Calculated properties

formula; space group; theory; ΔHf [eV atom⁻¹]; measured
RbPuSnBr₆; P1, triclinic; r2SCAN+rVV10; -1.57; -
Ca₂Mg₃Ag; P6₃/mmc, hexagonal; r2SCAN; -0.18; -
monoclinic BaBiO₃; C2/m, monoclinic; r2SCAN; -2.00; -
CaTaIr2; P4/mmm; r2SCAN; -0.56; -
Fe14NiRh; Cmmm; r2SCAN; -0.06; -
Pt₃SnBi₅; P2/m, monoclinic; r2SCAN+rVV10; -0.30; -
La₃LuCu₂O₈; P4mm, tetragonal; r2SCAN+U; -2.94; -
RbAg₃Cd₄F₁₂; Im3̄, cubic; r2SCAN; -2.12; -
Ba₂Ni₂Al; C2/c, monoclinic; r2SCAN; -0.08; -
SCGO (SrGa₃Cr₉O₁₉); -; r2SCAN+U; -2.41; -
Ir₂In₃; Immm, orthorhombic; r2SCAN; -0.21; -
BiMn2I8; C2/m; r2SCAN+U+rVV10; -0.53; -
WFe2Ir; P4/mmm; r2SCAN; -0.02; -
YNi₂Cu; R3̄m, rhombohedral; r2SCAN; -0.32; -
Ac₂SiI₂; R3̄m, rhombohedral; r2SCAN+rVV10; -1.36; -
TiNiZn₂; F4̄3m, cubic; r2SCAN; -0.31; -
Ba2(HF2)(PF6)F2; P-1; r2SCAN; -3.29; -
Ca₂Cu₃AgSb₄; P4̄m2, tetragonal; r2SCAN; -0.42; -
C₂H₇CuNO₆P₂; P2₁/c, monoclinic; r2SCAN+rVV10; -1.04; -
CuZn₃; Cmcm, orthorhombic; r2SCAN; -0.07; CuZn3 (phase not stated): formation enthalpy -33.5 kJ/mol (298 K)
MnSnSb; Fddd, orthorhombic; r2SCAN; 0.02; -
MoO₃; P6₃/m, hexagonal; r2SCAN; -2.02; MoO3 (Pnma): formation enthalpy -745.3 kJ/mol (298 K, Kubaschewski thermochemical tables)
CrFe₁₄Zn; Cmmm, orthorhombic; r2SCAN; 0.02; -
CaY₂Pt₂; P4/mbm, tetragonal; r2SCAN; -1.05; -
Tl2Cu2TiTe4; C222; r2SCAN+rVV10; -0.45; -
TiMn₃; C2/m, monoclinic; r2SCAN; 0.03; -
GdCl₂; R3m, rhombohedral; r2SCAN+rVV10; -2.43; -
ZrPt₇; I4/mmm, tetragonal; r2SCAN; -0.57; -
LaYPtAg; F4̄3m, cubic; r2SCAN; -0.72; -
K₂Co₃S₄; Fddd, orthorhombic; r2SCAN; -0.81; -
Ca₂Au₃Ga₄Sb; P4̄m2, tetragonal; r2SCAN; -0.53; -
CsCuFe₂I₈; C2/m, monoclinic; r2SCAN+U+rVV10; -0.47; -